CaCdGe (space group P4/nmm) by PET-OMat-S (machine-learned potential) → average volume per atom 24.4 Å^3/atom
Sr$_4$Te$_3$ (space group R-3m), at p = 0.5 GPa by LC-ωPBE → average volume per atom 40.0 Å^3/atom
SrTiF6 (space group R-3m) by r²SCAN → average volume per atom 12.9 Å^3/atom
ZnIn$_2$ (space group I4/mcm) by GGA-PBEsol (remark: without LO-TO splitting) → ω$_{max}$(Γ) 160 cm-1
YBiO4 (space group C2/c) by DFT-LDA (remark: doubtful: it includes the strain energy of another functional's geometry) → formation energy from the elements -2.21 eV atom⁻¹
Cu$_2$HgSiS$_2$Se$_2$ (space group Fmm2) by r²SCAN → hole effective mass m$_h$* harmonically averaged over directions 0.390 m_e
W$_2$MoPt (space group P4/mmm) by HSE → lowest ω$_{opt}$(Γ) (< 0 if imaginary) 127.5 cm-1
HfAlC$_2$ (space group P4/mmm) by r²SCAN → formation energy from the elements -0.21 eV atom⁻¹
InGaSSe$_2$ (space group Cc) by r²SCAN → average volume per atom 26.5 Å^3/atom
B2 CoFe (space group Pm-3m), +2.4% biaxial strain in the (110) plane by GGA-PBEsol → average volume per atom 11.3 Å^3/atom [expt.: unstrained CoFe (Pm-3m): volume 11.66 Å³/atom (diffraction)]
GeHf$_2$SiSb$_2$ (space group P-4m2) by r²SCAN → electrical resistivity at 300 K 21.5 uOhm cm
ZnS (space group P3m1) by r²SCAN → average volume per atom 19.6 Å^3/atom [expt.: ZnS (8-layer polytype, P63mc): volume 19.71 Å³/atom (diffraction)]
YSc$_2$InP (space group P4/mmm) by MS-B86bl → average volume per atom 25.6 Å^3/atom
trigonal BaSi$_2$ (space group P-3m1), -0.75% equibiaxial strain in (10-10) by SOGGA (remark: without LO-TO splitting) → ω$_{max}$(Γ) 439 cm-1 [expt.: BaSi2 (orthorhombic, Pnma): highest zone-centre phonon 486 cm⁻¹ (film, Raman microscopy)]
Si$_6$CSn$_2$Ge$_3$ (space group C2), -1.6% equibiaxial strain in (001) by r²SCAN → average volume per atom 20.2 Å^3/atom
PdSO$_4$ (space group C2/c) by DD-RSH-CAM → theoretical VBM–CBM gap 5.29 eV
KSrBiI$_6$ (space group P312) by GGA-PBEsol → arithmetic mean of the Voigt and Reuss shear moduli 3.01 GPa, isotropic Young's modulus in the Voigt–Reuss–Hill (VRH) scheme 8.18 GPa, C11 17.53 GPa, C12 11.20 GPa, C13 6.70 GPa
hexagonal CdTe by PET-OMat-S (machine-learned potential) → average volume per atom 36.4 Å^3/atom [expt.: CdTe (F-43m): volume 34.01 Å³/atom (diffraction)]
Ir4Bi4SeS3 (space group R3) by PET-MAD-S 1.6 (machine-learned potential) → bulk elastic modulus 131 GPa
Mg$_6$PtIn$_2$ (space group P-62m) by MS1 (remark: doubtful) → density of states within about 0.2 eV of the Fermi energy 0.319 states/eV per atom
alpha-rhombohedral B by OFR2 → average volume per atom 7.3 Å^3/atom [expt.: volume 7.32 Å³/atom (diffraction)]
PtRh$_4$Au$_4$ (space group I4/mmm) by r²SCAN → average volume per atom 15.7 Å^3/atom
Ru$_3$Zn (space group I4/mmm) by r2SCAN+SOC → theoretical VBM–CBM gap 0.00 eV
LaYCu$_2$S$_4$ (space group P-3m1), under biaxial strain of +1.5% in the (11-20) plane, other dimensions fixed by HSE → theoretical VBM–CBM gap 2.96 eV